DFT (r2SCAN) run on CsCl-type MnNi finished: volume = 12.5 Å³ per atom [experimental value: volume = 13.23 Å³/atom (diffraction)]